Simulation summary

Crystal	Symmetry	Case	Theory	Remark	Result	expt.
rhombohedral Ga$_{2}$NAs	R3m	[1$\bar{1}$00] axis strained uniaxially by -0.75%	GGA-PBE	-	⟨ε$_{⊥}$⟩ 0.201 %	-
LiTa2O5	Pnma	-	HSEsol	doubtful: a missing or small moment may come from starting with too little spin, or none	computed band gap 0.00 eV	-
Sc4InN5	Immm	-0.8% biaxial strain in the (010) plane	DFT-LDA	-	strain energy E$_{s}$ 2.109 meV/atom; average in-plane stress (tensile positive) -3.855 GPa	-
tetragonal TaNbN	P4/nmm	-	PET-MAD-S 1.6 (machine-learned potential)	-	bulk modulus K 244 GPa	-
3C-SiC	F-43m	+2.4% uniaxial strain along [001]	rSCAN	without LO-TO splitting	maximum zone-center phonon frequency (no LO-TO splitting) 790 cm-1	unstrained SiC (3C (zinc blende), F-43m): highest zone-centre phonon 797.5 cm⁻¹ (292 K, FTIR reflectance)
orthorhombic Au$_{3}$Ga$_{3}$Sb$_{2}$	Pmm2	-	GGA-PBE	-	average DOS within approximately ±0.2 eV of the Fermi level 0.391 states/eV per atom	-
trigonal ordered HgS$_{0.5}$Se$_{0.25}$Te$_{0.25}$	P3m1	-	GGA-PBEsol	doubtful	ΔH$_{f}$ -0.14 eV atom⁻¹	-
orthorhombic ordered Mg$_{0.25}$Cd$_{0.25}$Zn$_{0.5}$O	Amm2	[010] axis strained uniaxially by -1.6%	GGA-PBEsol	-	lowest optical-branch frequency at the BZ center (negative for an imaginary mode) 36.68 cm-1	-
Sn2SiGeO8	Pmmm	+0.5% biaxial strain in the (001) plane	PET-OMat-S+D3(BJ) (machine-learned potential)	-	strain energy E$_{s}$ 0.938 meV/atom; average in-plane stress (tensile positive) 2.780 GPa	-
tetragonal MnNi$_{3}$N	P4/mmm	-	GGA-PBEsol	-	net spin moment 0.74 Bohr magnetons per atom	-
monoclinic Sn$_{5}$SbAs$_{6}$	Cm	-	r²SCAN	-	average DOS within approximately ±0.4 eV of the Fermi level 0.355 states/eV per atom	-
GeS	-	2D slab	GGA-PBEsol	-	unit-cell parameter a 3.735 Å; mean distance to the closest neighbouring atom 2.375 Å; separation of the outermost nuclei along the surface normal 2.421 Å; shortest center-to-vertex distance in the S coordination polyhedron 2.375 Å; longest center-to-vertex distance in the S coordination polyhedron 2.504 Å	-
rutile TiO$_{2}$	P4$_{2}$/mnm	-	MACE-MPA-0 (machine-learned potential)	-	relative energy vs. the Pbca polymorph 14.62 meV/atom	-
rhombohedral HfSiC$_{2}$	R3m	-	AM05	doubtful	electron band mass 0.60 mₑ	-
trigonal MoSi$_{2}$C$_{3}$	P3m1	-	rVV10	-	average DOS within approximately ±0.4 eV of the Fermi level 0.357 states/eV per atom	-
rhombohedral CrVO$_{3}$	R$\bar{3}$	-	MACE-MPA-0 (machine-learned potential)	-	polycrystalline shear modulus in the Voigt-Reuss-Hill approximation 78.02 GPa; E$_{VRH}$ 208.5 GPa; stiffness matrix element C11 324.2 GPa; stiffness matrix element C12 171.0 GPa; stiffness matrix element C13 159.7 GPa; stiffness matrix element C33 284.2 GPa	-